DFT results

Q: What does MS-B86bl give for Sr2SnF8 (C2/m) (remark: doubtful)?
A: The m_h* (harmonic average over directions) is 2.972 mₑ.

Task: estimate the PBEsol+DMFT result for FeNb5 (P4/mmm) (ε_biax = +0.8% in the (001) plane).
Answer: maximum long-time d-shell magnetic moment in the paramagnetic phase 0.674 μB, largest instantaneous d-shell moment m_inst 1.961 μB and quasiparticle mass renormalization 1.391

Q: What does PET-OMat-S (machine-learned potential) give for Mg2Zn2S3Se (P3m1)?
A: The directionally averaged lattice thermal conductivity κ_L at 300 K is 10.30 W/(m K), the basal-plane (⊥ c) lattice thermal conductivity at T = 300 K is 11.58 W/(m K), the lattice thermal conductivity in the c direction at 300 K is 7.729 W/(m K) and the orientation-averaged phonon thermal conductivity at 300 K for isotopically pure material is 10.71 W/(m K).

Task: estimate the r²SCAN result for Cu4PSi (R-3m).
Answer: crystallographic density D_x 6.379 g/cm³, average nearest-neighbour interatomic distance 2.356 Å, lattice parameter a 3.853 Å, unit-cell parameter c 19.03 Å and mean distance between the Cu site and its first-shell neighbors 2.518 Å

Task: estimate the r²SCAN result for In2GaAs2P (Cm).
Answer: lowest Γ-point phonon frequency excluding acoustic modes (imaginary reported as negative) 61.58 cm-1, directionally averaged lattice thermal conductivity κ_L at 300 K 20.49 W/(m K) and orientation-averaged phonon thermal conductivity at 300 K for isotopically pure material 20.58 W/(m K)

Q: What does PBEsol give for AlMg3Ti4 (P4/mmm)?
A: The computed band gap E_g is 0.0 eV.

Q: What does PBEsol give for BaPtSb2 (P2/m)?
A: The computed band gap E_g is 0.0 eV.

Task: estimate the LDA result for Ge4SSe4Sn (R3m) (remark: doubtful: it relaxed to a cell whose proportions differ from the given one's by over 8%).
Answer: average volume per atom 22 A^3/atom

Q: What does r2SCAN+D4 give for InGa2BSb4 (Pm)?
A: The average volume per atom is 27 A^3/atom.

Q: What does GLLB-SC give for wurtzite CdS (P63mc) (uniaxially strained by -1% along [11-20])?
A: The computed minimum direct energy gap is 2.355 eV.
Experimentally, unstrained CdS (wurtzite, P63mc) has a band gap of 2.5 eV.

Q: What does OFR2 give for RuSi (Pnma)?
A: The DOS near E_F (about ±0.2 eV) is 0.682 states/eV per atom.

Q: What does PET-OMAD-S (machine-learned potential) give for Cd4S3Te (R3m) (remark: without LO-TO splitting)?
A: The ω_max(Γ) is 292 cm-1.

Q: What does HSE06 give for Ag7Sn (Fm-3m) (ε_biax = +0.5% in the (111) plane)?
A: The lowest Γ-point phonon frequency excluding acoustic modes (imaginary reported as negative) is 62.94 cm-1.

Q: What does PBEsol give for C3GeMoTi (P3m1) (remark: without LO-TO splitting)?
A: The ω_max(Γ) is 784 cm-1.

Q: What does HSE06 give for CZn3 (R-3m) (remark: doubtful: it includes the strain energy of another functional's geometry)?
A: The formation enthalpy is 0.8 eV atom⁻¹.

Q: What does r2SCAN+SOC give for Al4Ca2Ga3Zn (P-4m2)?
A: The DOS near E_F (about ±0.2 eV) is 0.172 states/eV per atom.

Q: What does r2SCAN+D3(BJ)-ATM give for Cl2Cs2I2Mg (I4/mmm)?
A: The average volume per atom is 37 A^3/atom.

Task: estimate the HSE06 result for Au2Cu2In (C2/m).
Answer: formation enthalpy -0.1 eV atom⁻¹

Q: What does M08-SO give for O4ScV (Cmcm)?
A: The computed band gap E_g is 7.9 eV.
Measurements on O4ScV (I41/amd) find an optical gap of 3.49 eV (77 K, lowest band of the luminescence excitation spectrum).

Q: What does PET-OMAD-S (machine-learned potential) give for In4Al2PSb5 (P3m1)?
A: The formation enthalpy is -0.1 eV atom⁻¹.

Task: estimate the PBE0 result for RbBrCl2 (R-3m).
Answer: computed minimum direct energy gap 4.761 eV

Task: estimate the PBEsol result for RhNiCuAl3 (P4mm).
Answer: elastic tensor component C33 243.0 GPa, elastic tensor component C44 114.5 GPa, VRH Poisson's ratio 0.290, longitudinal sound speed in the polycrystalline material 6.437 km s⁻¹, transverse wave speed c_T in a polycrystalline solid 3.503 km s⁻¹ and elastic Debye temperature θ_D 500.1 K

Task: estimate the MACE-MPA-0 (machine-learned potential) result for C2CrMoVW (P4mm).
Answer: lowest Γ-point phonon frequency excluding acoustic modes (imaginary reported as negative) 103.3 cm-1

Task: estimate the r²SCAN result for TeZn (P6422) (ε_biax = -2.4% in the (11-20) plane) (remark: without LO-TO splitting).
Answer: ω_max(Γ) 206 cm-1
In the lab, unstrained TeZn (F-43m) shows a highest zone-centre phonon of 176.8 cm⁻¹ (inelastic neutron scattering at room temperature).

Task: estimate the LDA result for MoSSe3Ti (P3m1).
Answer: average volume per atom 19 A^3/atom

Q: What does PET-OMat-S (machine-learned potential) give for CoPtRuTa (P2/m)?
A: The average volume per atom is 14 A^3/atom.

Task: estimate the PBEsol+D3(BJ) result for CaLa2O6Sn (R3).
Answer: average volume per atom 14 A^3/atom

Task: estimate the r2SCAN+SOC result for CdO5SiSn (C2/c).
Answer: average volume per atom 12 A^3/atom

Q: What does HSE06 give for AlIn3P3Sb (Pm) (-1.2% uniaxial strain along [100])?
A: The computed minimum direct energy gap is 0.975 eV, the E_strained − E_unstrained is 0.745 meV per atom and the tension-positive uniaxial stress is -0.736 GPa.

Q: What does r²SCAN give for CuGeLu (P63mc) (remark: doubtful)?
A: The ρ(300 K) is 26 μΩ cm.

Task: estimate the PET-OMat-S (machine-learned potential) result for MoTi8 (I4/mmm) (remark: without LO-TO splitting).
Answer: ω_max(Γ) 236 cm-1

Q: What does HSEsol+SOC give for NbMo3 (P42/mmc)?
A: The computed band gap E_g is 0.0 eV.